Computed values

Experimentally, Li2SnTeO6 (Pnn2) has a band gap of 4.0 eV. Li2SnTeO6 [Pnn2, no. 34] was studied in G0W0 from r²SCAN, where its calculated fundamental band gap from G₀W₀ equals 5.04 eV.
The (1 1 1) face of Ni (nickel) [Fm-3m, no. 225] was studied in r²SCAN, where its r²SCAN adsorption energy E_ads of molecularly adsorbed H2 equals -0.23 eV.
Ba3Ir(CN)3 [P63/m, no. 176] was studied in r²SCAN+rVV10, where its calculated density equals 5.33 g/cc, its energy above the convex hull of competing phases equals -109 meV atom⁻¹ and its crystal binding energy relative to isolated atoms equals 5.96 eV per atom.
Within r²SCAN, SrLu2Se4 [Pnma, no. 62] is found to have a bulk modulus B_0 of 59 GPa.
Within HSE06, HgCd2O3 [R-3m, no. 166] is found to have a calculated min. direct gap of 1.48 eV and a calculated E_g (with SOC) of 1.34 eV.
Within r²SCAN+rVV10, a neutral Cd vacancy in Cd2TeSe [P-4m2] (Cd-rich) is found to have a formation energy E_f of 2.9 eV.
LiTl2As [R3m, no. 160] was studied in r²SCAN, where its bulk modulus B_0 equals 21 GPa.
Within r²SCAN, Mg7ZnSb8F40 (2 1 0) [P1, no. 1] is found to have a surface energy σ of 0.3 J/m2.
Within r²SCAN, Gd3BiO4Br4 [Amm2, no. 38] is found to have a calculated density of 6.83 g/cc, an energy above the convex hull of competing phases of -5 meV atom⁻¹ and a crystal binding energy relative to isolated atoms of 5.28 eV per atom.
Within r²SCAN, AuZr15O32 (0 0 1) [I-42m, no. 121] is found to have a surface energy σ of 1.4 J/m2.
Within r²SCAN, Fe5Al3B2 [P4/mbm, no. 127] is found to have a max. atomic moment of 1.86 Bohr magnetons, a saturation magnetisation μ_0M_s of 0.00 T and a magnitude of the spin polarization at the Fermi level of 0.00 %.
ZrTaSb (0 0 1) [I4/mmm, no. 139] was studied in RPBE, where its E_ad of H using RPBE equals 0.306 eV.
Within the study of a defect (r²SCAN+rVV10, against HSE06's band edges), interstitial Na in SnSe5 [C2/m] is found to have a defect formation energy E_f (E_F at midgap, most favorable chemical potentials) of 0.21 eV and an interstitial formation energy at mid-gap (elemental reference) of -1.98 eV.
The (010) surface of Tb(SO3)Cl [Pnma] was studied in band alignment in G0W0 (on r²SCAN's bands) (remark: 4f levels left out), where its IP (G0W0, most stable surface) equals 9.03 eV and its depth of the G0W0 conduction band minimum below the vacuum level at the most stable surface equals 1.10 eV.
When SrZn2P2 (P-3m1) is measured, the ionisation energy is 5 eV (powder, photoelectron yield spectroscopy). Within HSE06, as a correction to r²SCAN+rVV10, SrZn2P2 (10-11) [P-3m1, no. 164] is found to have an IP (HSE06) of 3.82 eV and a hybrid-functional (HSE06) electron affinity at the most stable facet of 2.37 eV.
MgMn2(PO4)2 [P-1] was studied in r²SCAN+U, where its bulk modulus B_0 equals 81 GPa.
ZrRhP [Pnma, no. 62] was studied in r²SCAN, where its heat of formation equals -1.4 eV per atom.
VIn31Sn16Se16 [P2] was studied in r²SCAN+rVV10, where its bulk modulus B_0 equals 43 GPa.
SrZn2N2 [P-3m1, no. 164] was studied in r²SCAN, harmonic, where its min. optical phonon freq. at Γ (DFT-r2SCAN, neg. if imag.) equals 129 cm⁻¹, its maximum Γ-point phonon frequency ω_max (r²SCAN, no non-analytic term correction) equals 472 cm⁻¹, its minimum r2SCAN phonon frequency at cell-doubling zone-boundary points (negative if imaginary) equals 87 cm⁻¹, its wavenumber of the largest imaginary mode at the r²SCAN level (written as negative, 0 if absent) equals 0 cm⁻¹, its maximum phonon frequency (r2SCAN) equals 523 cm⁻¹ and its r2SCAN phonon frequency averaged over all modes equals 263 cm⁻¹.
Hf3TiN4 [R-3m, no. 166] was studied in r²SCAN, where its calculated density equals 11.95 g/cc, its energy above the convex hull of competing phases equals 43 meV atom⁻¹, its crystal binding energy relative to isolated atoms equals 7.25 eV per atom and its Fermi-level density of states equals 0.32 per eV per atom.
Zr5Al2C3 [R-3m, no. 166] (compare: mixture) was studied in RPBE, where its GGA-RPBE atomic volume equals 16.86 Å3/atom and its energy of formation E_f at the RPBE level equals -0.705 eV per atom.
Cs2HgGeTe4 [I-42m, no. 121] was studied in Slack's formula on r²SCAN+rVV10's elastic constants, where its κ_lat at 300 K from Slack's equation equals 0.7 W/m·K.
Within r²SCAN, V4GaGeC2 [P-6m2, no. 187] is found to have a volume of 12 Å3/atom.
As measured, Cu11In9 (CuAl type, C2/m) has a density of 8.61 g/cm³ (single crystal, X-ray density, X-ray diffraction). Cu11In9 [P2/m] was studied in r²SCAN, where its calculated density equals 8.65 g/cc, its energy above the convex hull of competing phases equals 9 meV atom⁻¹, its crystal binding energy relative to isolated atoms equals 3.27 eV per atom and its Fermi-level density of states equals 0.22 per eV per atom.